compound	symmetry	system	experimental value	method	remark	result
cubic antiperovskite Ca3NSb	-	under uniaxial strain of +1.6% in the [001] direction	-	GGA-PBEsol	-	bulk modulus B0 60 GPa
defect chalcopyrite ZnGa2S4	I-4	-	-	GGA-PBEsol	without LO-TO splitting	highest Γ-point phonon frequency 362 cm⁻¹
ordered Cd0.5Zn0.5S	R3m	-	-	GGA-PBEsol	without LO-TO splitting	highest Γ-point phonon frequency 325 cm⁻¹
NaCl-type CaTe	-	-	density = 4.33 g/cm³ (B1), a = 6.356 Å (NaCl type, 298 K)	GGA-PBEsol	-	crystallographic density Dx 4.456 g cm⁻³; nearest-neighbor distance averaged over all atoms 3.150 Å; length of lattice vector a 6.299 Å; ⟨d⟩ from the Ca site to its 6 NNs 3.150 Å
LaAuSn	P63mc	lattice parameters set to LaAuGe values	-	r2SCAN+D3(BJ)-ATM	doubtful	density of states N(E) averaged over approximately EF ± 0.2 eV 0.250 states/eV per atom
Mg2SiS4	Fd-3m	-	-	HSEsol	-	theoretical band-gap energy 2.2 eV
6H-SiC	P63mc	under uniaxial strain of -1.5% in the [0001] direction	unstrained SiC (6H, P63mc): hole mass = 1 m_e (single overall value)	GFN1-xTB (tight binding)	-	orientationally averaged effective hole mass (harmonic average) 0.898 m₀; energy difference ΔE with respect to the unstrained lattice 3.418 meV/atom; uniaxial stress (+ tensile, − compressive) -6.496 GPa
ordered Cs0.5Rb0.5Br	P4/mmm	-	-	r2SCAN0	-	theoretical band-gap energy 6.5 eV
T2-MgAl2C2	-	-	-	GW (G₀W₀@LDA)	-	theoretical lowest direct bandgap 3.834 eV
HfVGe2	P4/mmm	-	-	r²SCAN	not the ground state	density of states N(E) averaged over approximately EF ± 0.2 eV 0.451 states/eV per atom; mean Fermi speed 2.975 10⁵ m/s; spin polarization near the Fermi level 51.71 %; maximum atom-resolved spin moment 1.387 Bohr magnetons
rock-salt InN	Fm-3m	-	-	PET-OMAD-S (machine-learned potential)	-	Voigt–Reuss–Hill shear modulus 99.70 GPa; Young's modulus E in the Hill approximation 250.7 GPa; elastic constant C11 270.6 GPa; elastic constant C12 122.7 GPa; elastic constant C44 121.8 GPa; frequency of the highest optical mode at Γ in the computed cell 489.8 cm⁻¹
Pt2Si	I4/mmm	pressurized to 2.5 GPa	Pt2Si (I4/mmm) at ambient pressure: volume = 15.49 Å³/atom (diffraction)	optB88-vdW	-	V/N 16 Å³ per atom